Within r²SCAN+rVV10, Na6BeO4 (P63mc) is found to have a volume per atom of 11 Å³ per atom.
Within r2SCAN, Al6IrPr (P4/mmm) is found to have a volume per atom of 19 Å³ per atom.
Within r²SCAN+rVV10, Cu3Mg2Rh (R-3m) is found to have a volume per atom of 14 Å³ per atom.
PtRu63 (Fmm2) was studied in r2SCAN, where its volume per atom equals 14 Å³ per atom.
Within r2SCAN, Ba2BrCuO2 (R-3m) is found to have a volume per atom of 26 Å³ per atom. Experiment gives it a volume of 25.94 Å³/atom (diffraction).
BaYCuSe3 (Cmcm) was studied in r²SCAN+rVV10, where its volume per atom equals 25 Å³ per atom.
LiPmSb2 (P4/nmm) was studied in r²SCAN+rVV10, where its volume per atom equals 25 Å³ per atom.
Within r2SCAN, LiZnP (F-43m) is found to have a volume per atom of 15 Å³ per atom. Experiment gives it a volume of 16.08 Å³/atom (diffraction).
1T-hafnium(IV) sulfide (P-3m1) was studied in optB86b-vdW, where its volume per atom equals 22 Å³ per atom.
Ba8FeNb7O28 (Cm) was studied in r2SCAN, where its volume per atom equals 20 Å³ per atom.
Within r2SCAN, CGe3Hf3Ta2 (P63/mcm) is found to have a volume per atom of 16 Å³ per atom.
NaCl-type strontium monotelluride was studied in r²SCAN+rVV10, where its volume per atom equals 37 Å³ per atom.
Ni9ScU2 (R3m) (nonmagnetic calculation) was studied in r2SCAN, where its volume per atom equals 13 Å³ per atom.
MgPr3 (I4/mmm) was studied in r2SCAN, where its volume per atom equals 32 Å³ per atom.
Within r2SCAN, BHf4N2 (R-3m) is found to have a volume per atom of 14 Å³ per atom.
SrGeO2(OH)2 (Cc) was studied in HSE06, where its volume per atom equals 12 Å³ per atom.